- delta-titanium hydride (No. 225), (001) biaxial strain, ε = -1%: GGA-PBEsol average DOS within approximately ±0.2 eV of the Fermi level 0.526 states/eV per atom, mean magnitude of the group velocity on the Fermi surface 1.913 10⁵ m/s, intraband plasma frequency ωp (isotropic average) 2.968 eV, free-carrier plasma energy in the ab plane 2.969 eV, Drude plasma energy ħω_p along the c axis 2.967 eV, mean ρ0 × λ over crystal directions 11.76 10⁻¹⁶ Ω m²
- InAuPdSn (P3m1): r²SCAN average DOS within approximately ±0.2 eV of the Fermi level 0.492 states/eV per atom, mean magnitude of the group velocity on the Fermi surface 8.156 10⁵ m/s
- beryllium (No. 194): r²SCAN average DOS within approximately ±0.2 eV of the Fermi level 0.054 states/eV per atom
- zirconium dialuminide (No. 191): r²SCAN (remark: doubtful) average DOS within approximately ±0.2 eV of the Fermi level 0.353 states/eV per atom
- Cu2 Ni1 Zn1 (No. 123): GGA-PBEsol average DOS within approximately ±0.2 eV of the Fermi level 0.276 states/eV per atom, mean magnitude of the group velocity on the Fermi surface 6.653 10⁵ m/s, shear modulus (VRH average) 72.61 GPa, Hill-averaged Young's modulus 190.5 GPa, single-crystal elastic constant C11 221.1 GPa, single-crystal elastic constant C12 145.8 GPa
- Al4 Cu1 (No. 139): GGA-PBE average DOS within approximately ±0.2 eV of the Fermi level 0.350 states/eV per atom
- hcp Hf (P63/mmc): GGA-PBEsol average DOS within approximately ±0.2 eV of the Fermi level 0.790 states/eV per atom, mean magnitude of the group velocity on the Fermi surface 3.953 10⁵ m/s, shear modulus (VRH average) 56.65 GPa, Hill-averaged Young's modulus 146.0 GPa, single-crystal elastic constant C11 190.5 GPa, single-crystal elastic constant C12 75.25 GPa; vs experiment: shear modulus = 55.8 GPa (single crystal, Hill average of measured single-crystal constants), Young's modulus = 137 GPa (polycrystal, 298 K), C11 = 181.1 GPa (single crystal, 298 K), C12 = 77 GPa
- L12 ZrIr₃ (No. 221): r²SCAN average DOS within approximately ±0.2 eV of the Fermi level 0.637 states/eV per atom, mean magnitude of the group velocity on the Fermi surface 5.331 10⁵ m/s, shear modulus (VRH average) 165.3 GPa, Hill-averaged Young's modulus 416.6 GPa, single-crystal elastic constant C11 440.1 GPa, single-crystal elastic constant C12 214.9 GPa
- C1 O1 V1 W1 (No. 160): RPBE average DOS within approximately ±0.2 eV of the Fermi level 0.434 states/eV per atom, mean magnitude of the group velocity on the Fermi surface 4.049 10⁵ m/s
- AlB2-type tantalum diboride: r²SCAN average DOS within approximately ±0.2 eV of the Fermi level 0.319 states/eV per atom, mean magnitude of the group velocity on the Fermi surface 9.082 10⁵ m/s, shear modulus (VRH average) 211.3 GPa, Hill-averaged Young's modulus 518.5 GPa, single-crystal elastic constant C11 627.3 GPa, single-crystal elastic constant C12 147.1 GPa; vs experiment: shear modulus = 228 GPa (powder), Young's modulus = 551 GPa (powder)
- Mo2RhAl5 (P4/mmm): revPBE+SOC average DOS within approximately ±0.2 eV of the Fermi level 0.736 states/eV per atom
- body-centered cubic vanadium, at a pressure of 12 GPa: GGA-PBEsol average DOS within approximately ±0.2 eV of the Fermi level 1.607 states/eV per atom, mean magnitude of the group velocity on the Fermi surface 4.361 10⁵ m/s, intraband plasma frequency ωp (isotropic average) 8.937 eV, mean ρ0 × λ over crystal directions 3.193 10⁻¹⁶ Ω m²; vs experiment: V (Im-3m) at ambient pressure: plasma energy = 5.29 eV (from infrared Drude fit, optical)
- C1 N1 Ta1 V1 (No. 187): RPBE average DOS within approximately ±0.2 eV of the Fermi level 0.525 states/eV per atom, mean magnitude of the group velocity on the Fermi surface 4.547 10⁵ m/s
- WSi (P-6m2): AM05 average DOS within approximately ±0.2 eV of the Fermi level 0.325 states/eV per atom, mean magnitude of the group velocity on the Fermi surface 4.885 10⁵ m/s
- cubic rhenium trioxide, at a pressure of 20 GPa: rev-vdW-DF2 (remark: doubtful) average DOS within approximately ±0.2 eV of the Fermi level 0.209 states/eV per atom
- hcp rhenium (No. 194), +2.4% (0001) biaxial strain, out-of-plane dimension fixed: GGA-PBE average DOS within approximately ±0.2 eV of the Fermi level 0.920 states/eV per atom, mean magnitude of the group velocity on the Fermi surface 4.386 10⁵ m/s, total energy per atom referenced to zero strain 43.40 meV per atom, mean in-plane stress σ∥ (positive = tensile) 18.06 GPa